Calculated properties

| Formula | Symmetry | System | Method | Remark | Result | expt. |
|---|---|---|---|---|---|---|
| triclinic BeInAlTeSe3 | No. 1 | at 1.5 GPa | r2SCAN | - | static dielectric constant 9.5 | - |
| cubic lithium nitride (Li3N) | No. 221 | under uniaxial strain of -2% in the [001] direction | r2SCAN | - | mass density 1.018 g cm⁻³; average nearest-neighbour interatomic distance 1.915 angstrom; shortest bond length from N to its first coordination sphere 1.894 angstrom; largest N–ligand distance in the first coordination shell 1.936 angstrom; average strain perpendicular to the loading direction 0.176 % | unstrained Li3N (hexagonal, P6/mmm): density 1.27 g/cm³ (298 K) |
| monoclinic Mg3CdHg2S6 | No. 12 | - | PBEsol | - | static dielectric constant 8.8 | - |
| rhombohedral rubidium niobate (RbNbO3) | No. 160 | - | vdW-DF2 | - | ΔH_f -2.87 eV/atom | - |
| cubic La6Al2O | No. 225 | - | r2SCAN | - | volume 28.7 Å³ per atom | - |
| trigonal Cu4SSeTe2 | No. 156 | - | PBEsol | - | bulk elastic modulus 74 GPa | - |
| rhombohedral V2PdN | No. 160 | - | PET-OMAD-S (machine-learned potential) | - | G_H 79.24 GPa; Young's modulus (Voigt–Reuss–Hill average) 211.8 GPa; stiffness matrix element C11 320.6 GPa; stiffness matrix element C12 129.8 GPa; stiffness matrix element C13 175.0 GPa; stiffness matrix element C33 361.2 GPa | - |
| rhombohedral Au3C | No. 166 | - | MACE-MPA-0 (machine-learned potential) | - | bulk elastic modulus 95 GPa | - |
| tetragonal AuCuGa2Se4 | No. 121 | - | SOGGA | - | stiffness matrix element C44 28.86 GPa; ω_max(Γ) of the simulation cell 253.4 cm^-1; Hill-averaged Poisson ratio 0.362; speed of sound (longitudinal, polycrystalline) 3.891 km s⁻¹; polycrystalline shear wave velocity 1.812 km s⁻¹; Θ_D (elastic) 215.0 K | - |
| Ta2PtAg3 | R-3m | - | EAM (force field) | - | volume 17.3 Å³ per atom | - |
| rhombohedral FeAuF6 | No. 148 | - | r2SCAN | - | largest local spin magnetic moment μ_spin 3.992 μB | - |
| orthorhombic ordered Si0.5Ge0.5 | No. 51 | at 3 GPa | GFN1-xTB (tight binding) | - | calculated E_gap 0.00 eV | Si0.5Ge0.5 (alloy, amorphous): optical gap 1.43 eV (film, hydrogenated a-Si,Ge:H, about 50 at.% Ge, magnetron sputtered, Tauc plot) |
| trigonal LiZrSe2 | No. 164 | - | SCAN+rVV10 | - | volume 19.9 Å³ per atom | - |
| orthorhombic SrMg2O3 | No. 71 | - | r2SCAN | without LO-TO splitting | highest phonon wavenumber at q = 0 (without LO–TO splitting) 564 cm^-1 | - |
| orthorhombic CuNb5 | No. 65 | - | r2SCAN | - | density of states N(E) averaged over approximately E_F ± 0.2 eV 0.793 states/eV per atom; G_H 44.29 GPa; Young's modulus (Voigt–Reuss–Hill average) 122.5 GPa; Hill-averaged Poisson ratio 0.383; speed of sound (longitudinal, polycrystalline) 5.228 km s⁻¹; polycrystalline shear wave velocity 2.280 km s⁻¹ | - |
| monoclinic LiLu2RuO6 | No. 14 | under uniaxial strain of -1.6% in the [010] direction | PBEsol | - | magnetic moment per atom 0.30 μ_B/atom | - |
| tetragonal Hg2GeSiAs4 | No. 121 | - | LDA | - | ΔH_f 0.08 eV/atom | - |
| orthorhombic barium disulfide (BaS2) | No. 71 | - | HSE06 | - | calculated E_gap 2.09 eV | BaS2 (C2/c): band gap 2.72 eV (nanostructure, diffuse reflectance) |
| tetragonal SrMgScPt2 | No. 119 | - | r2SCAN+rVV10 | - | calculated E_gap 0.00 eV | - |
| orthorhombic silicon carbide (SiC) | No. 44 | biaxially strained by +1.5% in the (010) plane | Tersoff (force field) | doubtful: it relaxed to a cell whose proportions differ from the given one's by over 8% | strain-induced change in total energy 7.387 meV/atom; avg. in-plane stress (+ = tension) 7.482 GPa | - |
| Cd2Br5Cl | C2 | - | PBEsol | - | mass density 3.818 g cm⁻³; average nearest-neighbour interatomic distance 2.532 angstrom; unit cell dimension a 12.03 angstrom; b-axis lattice constant 6.126 angstrom; c lattice constant 9.300 angstrom; β angle of the conventional unit cell 123.2 deg | - |
| orthorhombic Ca2RuIrGaSi | No. 25 | - | PBEsol | without LO-TO splitting | highest phonon wavenumber at q = 0 (without LO–TO splitting) 362 cm^-1 | - |
| tetragonal Ti4WC4 | No. 87 | - | PBEsol | - | lowest Γ-point phonon frequency excluding acoustic modes (imaginary reported as negative) 157.7 cm^-1 | - |
| triclinic AgBi3S6 | No. 2 | under uniaxial strain of +1.6% in the [010] direction | PET-OMat-S (machine-learned potential) | - | lowest Γ-point phonon frequency excluding acoustic modes (imaginary reported as negative) 27.84 cm^-1 | - |